{"formula": "ordered Sn0.125Si0.875", "sg": "P-43m, No. 215", "case": "uniaxially strained by +1.5% along [110]", "xc": "DFT (PBEsol)", "remark": "doubtful: the gap is so narrow that the bands may be crossed or inverted", "calculated smallest direct gap [eV]": 0.070}
{"formula": "WSeTe", "case": "sheet, uniaxial strain of +1.5% parallel to the shortest primitive vector", "xc": "HSE06@PBE", "calculated smallest direct gap [eV]": 1.891}
{"formula": "diamond cubic Si", "sg": "Fd-3m", "xc": "PBE0", "calculated smallest direct gap [eV]": 3.953, "observed": "smallest direct gap = 3.4 eV (298 K, at Γ)"}
{"formula": "ScTaO4", "sg": "P-1, No. 2", "case": "+1.5% axial strain along [100] at fixed cross-section", "xc": "HSEsol", "calculated smallest direct gap [eV]": 5.001}
{"formula": "Ga2AlPAs2", "sg": "I-4m2", "xc": "HSE06@PBE", "calculated smallest direct gap [eV]": 2.143}
{"formula": "PbTiO2S", "sg": "Pmm2", "case": "at 9 GPa", "xc": "WC", "remark": "doubtful: the gap is so narrow that the bands may be crossed or inverted", "calculated smallest direct gap [eV]": 0.122}
{"formula": "TlInSeTe", "sg": "Ima2", "xc": "rSCAN", "calculated smallest direct gap [eV]": 0.707}
{"formula": "Na2H3CO4F", "sg": "P21/m", "case": "-1% biaxial strain in the (010) plane", "xc": "HSE06@PBE", "calculated smallest direct gap [eV]": 7.257}
{"formula": "CdHg2Te3", "sg": "C2", "case": "+1.5% uniaxial strain along [100]", "xc": "DFT (PBE)", "calculated smallest direct gap [eV]": 0.845}
{"formula": "zinc-blende AlP", "sg": "F-43m", "xc": "DFT (PBE)", "calculated smallest direct gap [eV]": 3.240, "observed": "smallest direct gap = 3.6 eV (cubic, 4.2 K, at Γ point)"}
{"formula": "anatase HfO2", "xc": "revPBE", "calculated smallest direct gap [eV]": 4.716, "observed": "HfO2 (phase not stated): smallest direct gap = 5.9 eV"}
{"formula": "Na2YAuCl6", "sg": "Fm-3m, No. 225", "xc": "PBE0@PBE", "calculated smallest direct gap [eV]": 4.362}
{"formula": "LaBi3O8", "sg": "Cm", "xc": "HSE06@PBE", "calculated smallest direct gap [eV]": 2.232}
{"formula": "Bi2Te2Se", "case": "sheet", "xc": "PBE+D3(BJ)", "calculated smallest direct gap [eV]": 1.224}
{"formula": "ordered Ga0.75Al0.25N", "sg": "Pm, No. 6", "case": "under biaxial strain of -2.25% in the (001) plane, other dimensions fixed", "xc": "HSE06@PBE", "calculated smallest direct gap [eV]": 4.069, "observed": "Ga0.75Al0.25N (alloy, P63mc): band gap = 3.95 eV (film, 106 nm, 300 K, spectroscopic ellipsometry)"}
{"formula": "Be4TeSe3", "sg": "P-43m", "xc": "HSE06@PBE", "calculated smallest direct gap [eV]": 2.824}
{"formula": "PbB2GeO6", "sg": "R-3, No. 148", "case": "under biaxial strain of -1.5% in the (0001) plane, other dimensions fixed", "xc": "rVV10", "calculated smallest direct gap [eV]": 4.225}
{"formula": "InGaAlN3", "sg": "Cm, No. 8", "xc": "WC", "calculated smallest direct gap [eV]": 1.369}
{"formula": "chalcopyrite AgAlS2", "xc": "TPSS", "calculated smallest direct gap [eV]": 2.153, "observed": "band gap = 3.13 eV (single crystal, room-temperature gap)"}
{"formula": "GaAlO3", "sg": "R32, No. 155", "xc": "PBEsol0", "calculated smallest direct gap [eV]": 6.731, "observed": "GaAlO3 (alloy, R-3c): band gap = 6.45 eV (film, XPS energy-loss onset)"}
{"formula": "Na2AgI3", "sg": "P-3m1, No. 164", "case": "under biaxial strain of -0.8% in the (0001) plane", "xc": "HSE06@PBE", "calculated smallest direct gap [eV]": 3.587}
{"formula": "Sc8AlInN10", "sg": "R-3m", "xc": "HSE06 hybrid DFT", "calculated smallest direct gap [eV]": 2.365}
{"formula": "ordered AlSb0.25P0.25As0.5", "sg": "Pm, No. 6", "xc": "HSE06@PBE", "calculated smallest direct gap [eV]": 1.329}
{"formula": "stannite-type Ag2ZnSnS4", "xc": "DFT-LDA", "remark": "doubtful: the gap is so narrow that the bands may be crossed or inverted", "calculated smallest direct gap [eV]": 0.098}
{"formula": "GeSi7", "sg": "C2/m", "case": "+1.5% biaxial strain in the (010) plane, other dimensions held", "xc": "HSE06@PBE", "calculated smallest direct gap [eV]": 1.189}
{"formula": "BaSrZr2O6", "sg": "Cmcm", "case": "+1.6% biaxial strain in the (001) plane, other dimensions held", "xc": "HSE06@PBE", "calculated smallest direct gap [eV]": 5.224}
{"formula": "GaAl2P3", "sg": "Cc, No. 9", "case": "under biaxial strain of +2.4% in the (010) plane", "xc": "DFT (PBE)", "calculated smallest direct gap [eV]": 1.982}
{"formula": "ordered Cd0.5Zn0.5S", "sg": "P3m1, No. 156", "case": "under biaxial strain of -3% in the (11-20) plane, other dimensions fixed", "xc": "DFT (PBEsol)", "calculated smallest direct gap [eV]": 1.462}
{"formula": "NaBiS2", "sg": "R-3m", "case": "-1% biaxial strain in the (0001) plane", "xc": "HSE06@PBE", "calculated smallest direct gap [eV]": 2.292, "observed": "NaBiS2 (alloy, Fm-3m): band gap = 1.4 eV (nanostructure, optical absorption)"}
{"formula": "LiYS2", "sg": "R-3m, No. 166", "xc": "HSE06@PBE", "calculated smallest direct gap [eV]": 4.047}
{"formula": "ScAlN2", "sg": "P4/mmm", "case": "-2% uniaxial strain along [100]", "xc": "GW (G0W0@PBE)", "calculated smallest direct gap [eV]": 1.553}
{"formula": "scheelite-type CaSeO4", "case": "lattice parameters set to CaMoO4 values", "xc": "r2SCAN meta-GGA", "calculated smallest direct gap [eV]": 4.375}